Simulation summary

Nb11Fe in Immm was studied in SevenNet-0 (machine-learned potential), where its lowest zone-center optical phonon frequency (negative if imaginary) equals 70.27 1/cm. MoNi$_4$ in I4/m, tetragonal (+1.5% biaxial strain in the (001) plane) was studied in TM, where its density of states within about 0.2 eV of the Fermi energy equals 1.012 states/eV per atom. Within SCAN+rVV10, KHF in C2/m, monoclinic is found to have a cell volume per atom of 16.7 A^3/atom. Cd$_4$S$_2$SeTe in P4mm, tetragonal was studied in DFT (r2SCAN), where its ρ equals 6.415 g cm⁻³, its mean distance to the closest neighbouring atom equals 2.687 Å, its a-axis length equals 4.003 Å, its lattice constant c equals 11.64 Å and its mean distance between the cadmium site and the 6 closest atoms equals 2.864 Å. Within Stillinger-Weber (force field), Zn$_6$S$_5$Te in Cm, monoclinic (+2% uniaxial strain along [010]) is found to have a cell volume per atom of 21.5 A^3/atom. Within vdW-DF-cx, ZnSiAs$_2$ in R3m, rhombohedral is found to have a theoretical E$_{gap}$ of 0.00 eV. In the lab, ZnSiAs2 (chalcopyrite, I-42d) shows a band gap of 1.7 eV (300 K, direct). MgNb$_2$O$_6$ in Amm2, orthorhombic was studied in hybrid DFT (HSE06), where its cell volume per atom equals 17.0 A^3/atom. In experiments on MgNb2O6 (Pbcn), the volume is 11.31 Å³/atom (diffraction). Within MACE-MPA-0 (machine-learned potential), Sc$_3$Hf$_2$AlRh$_6$ in Immm, orthorhombic (-3.6% biaxial strain in the (010) plane) is found to have a strain energy per atom of 21.24 meV per atom and a half-trace of the in-plane stress tensor (compression negative) of -5.706 GPa. Na2CdSTe in Cm was studied in hybrid DFT (HSE06), where its theoretical E$_{gap}$ equals 2.21 eV. pyrite-type SnO2 in Pa-3 (+1% uniaxial strain along [111]) was studied in PBEsol+D3 (remark: without LO-TO splitting), where its highest phonon wavenumber at q = 0 (without LO–TO splitting) equals 629 1/cm. In the lab, unstrained SnO2 (rutile, P42/mnm) shows a highest zone-centre phonon of 782 cm⁻¹ (single crystal, B2g, Raman active). Within r2SCAN+D3(BJ), VMoSe$_3$Te in P3m1, trigonal (on the lattice of TaMoSe3Te) (remark: without LO-TO splitting) is found to have a highest phonon wavenumber at q = 0 (without LO–TO splitting) of 335 1/cm. Ca$_2$SnO$_4$ in Imma, orthorhombic was studied in PET-OMat-S (machine-learned potential), where its lattice thermal conductivity at 300 K, averaged over x, y and z equals 10.39 W/m·K and its average lattice thermal conductivity of the isotopically pure crystal at 300 K equals 10.54 W/m·K. K$_2$CdSnS$_4$ in I-42m, tetragonal (+1% biaxial strain in the (110) plane) was studied in DFT (r2SCAN), where its cell volume per atom equals 26.1 A^3/atom. KN$_3$ in R-3m, rhombohedral was studied in DFT (PBEsol), where its elastic constant C$_{13}$ equals 16.79 GPa, its elastic constant C$_{33}$ equals 52.18 GPa, its elastic constant C$_{44}$ equals 2.39 GPa, its Poisson's ratio (Voigt–Reuss–Hill average) equals 0.390, its polycrystalline longitudinal sound velocity equals 3.808 km/s and its transverse sound velocity v$_t$ of the polycrystalline aggregate equals 1.619 km/s. Within DSH, ZrGeO$_4$ in I4$_1$/a, tetragonal (-0.75% biaxial strain in the (001) plane) is found to have a theoretical E$_{gap}$ of 7.13 eV. Mo$_2$IrNi in I4/mmm, tetragonal was studied in PET-OMat-S (machine-learned potential), where its bulk modulus B equals 266 GPa.